Calculated properties

orthorhombic barium orthostannate (Ba₂SnO₄) [Fddd] | HSE06 hybrid DFT | volume 20.2 Å³/atom; vs expt.: Ba2SnO4 (I4/mmm): volume = 16.17 Å³/atom (diffraction)
orthorhombic MgSbS [Pmn2₁] | GGA-PBEsol | volume 22.5 Å³/atom
monoclinic Mg₃Te₂S [Cc], at p = 0.5 GPa | vdW-DF-cx | volume 29.9 Å³/atom
tetragonal CdBeSi₂As₄ [I4̄] | r2SCAN meta-GGA | volume 21.4 Å³/atom
α-hafnium nitride bromide | r2SCAN+D3(BJ) | volume 21.1 Å³/atom; vs expt.: volume = 21.12 Å³/atom (diffraction)
Hf2Pt2ZnHg [C2/m], +1.6% biaxial strain in the (001) plane | TM | volume 17.9 Å³/atom
BaSrFeTaO6 [F-43m] | GGA-PBEsol (remark: not the ground state) | volume 12.8 Å³/atom
tetragonal Mo-Co-Al compound MoCoAl₂ [P4/mmm] | optB88-vdW (remark: not the ground state; doubtful) | volume 13.8 Å³/atom
triclinic Ca₈BaAs₂P₄ [P1] | MACE-MPA-0 (machine-learned potential) | volume 28.7 Å³/atom
cubic Rb₂LiGaF₆ (rubidium lithium gallium fluoride) [Fm3̄m] | SevenNet-0 (machine-learned potential) | volume 14.4 Å³/atom; vs expt.: Rb2LiGaF6 (R-3m): volume = 14.17 Å³/atom (diffraction)
tetragonal BaCaMo₂O₈ (barium calcium molybdenum oxide) [I4̄] | WC | volume 14.7 Å³/atom
Cu2Sb-type manganese aluminum germanide | GGA-PBEsol | volume 14.4 Å³/atom; vs expt.: volume = 15.15 Å³/atom (diffraction)
hexagonal titanium monosulfide (TiS) [P6₃/mmc], under biaxial strain of -2.4% in the (101̄0) plane | vdW-DF3-opt1 | volume 14.1 Å³/atom; vs expt.: unstrained TiS (P63/mmc): volume = 15.18 Å³/atom (diffraction)
ilmenite-type magnesium metagermanate [R3̄], under biaxial strain of -1.5% in the (101̄0) plane | HSE06 hybrid DFT | volume 9.5 Å³/atom; vs expt.: unstrained MgGeO3 (R-3): volume = 9.67 Å³/atom (diffraction)
tetragonal Co-Pt-Zn-Cd compound Co₂Pt₈ZnCd [I4/mmm] | HSE06 hybrid DFT | volume 15.0 Å³/atom
trigonal Zn₂C (zinc carbide) [P3̄m1] | GGA-PBEsol | volume 12.3 Å³/atom
VFe [C2/c] | MACE-MPA-0 (machine-learned potential) | volume 12.0 Å³/atom; vs expt.: VFe (Pm-3m): volume = 12.32 Å³/atom (diffraction)
rhombohedral Ga₅InB₂Sb₈ [R3m], -2% [112̄0] uniaxial strain | MACE-MPA-0+D3(BJ) (machine-learned potential) | volume 26.4 Å³/atom
Heusler MnCo₂Sb [Fm3̄m] | r2SCAN meta-GGA | volume 13.3 Å³/atom
monoclinic copper gallium oxide (CuGaO₂) [C2/m] | GGA-PBEsol | volume 10.9 Å³/atom; vs expt.: CuGaO2 (R-3m): volume = 11.32 Å³/atom (diffraction)
tetragonal Sc-Zr-Ti-Au compound Sc₂ZrTiAu₈ [I4/mmm] | GGA-PBEsol | volume 17.6 Å³/atom
rhombohedral V-Mo compound V₄Mo [R3̄m], at p = 16 GPa | r2SCAN+SOC | volume 12.8 Å³/atom
LaHfNi2Ge2 [P-3m1] | MACE-MPA-0 (machine-learned potential) | volume 18.5 Å³/atom
tetragonal MgZnO₂ (magnesium zinc oxide) [I4₁/amd] | PET-MAD-S 1.6+D3(BJ) (machine-learned potential) | volume 9.4 Å³/atom
cubic W-Mn-Ni-Al compound WMnNiAl [F4̄3m] | SCAN | volume 12.4 Å³/atom
rhombohedral GeSbSe₃ [R3̄] | optPBE-vdW | volume 28.4 Å³/atom
CdZrAg [P63/mmc] | PET-MAD-S 1.6 (machine-learned potential) | volume 20.0 Å³/atom
La2Zr2O5Te2 [I4/mmm], at 6 GPa | r2SCAN meta-GGA | volume 19.3 Å³/atom
cubic Al₄N₃P [P4̄3m] | GGA-PBEsol | volume 12.6 Å³/atom
chalcopyrite lithium thioindate [I4̄2d] | PET-OMAD-S (machine-learned potential) | volume 22.4 Å³/atom; vs expt.: LiInS2 (Pna21): volume = 22.43 Å³/atom (diffraction)
MoPt2-type Ni₂Cr [Immm] | PET-OMAD-S (machine-learned potential) | volume 10.5 Å³/atom
K2AgCuTe2 [P-6m2] | PBEsol+D3(BJ) (remark: doubtful: it relaxed to a cell whose proportions differ from the given one's by over 8%) | volume 26.8 Å³/atom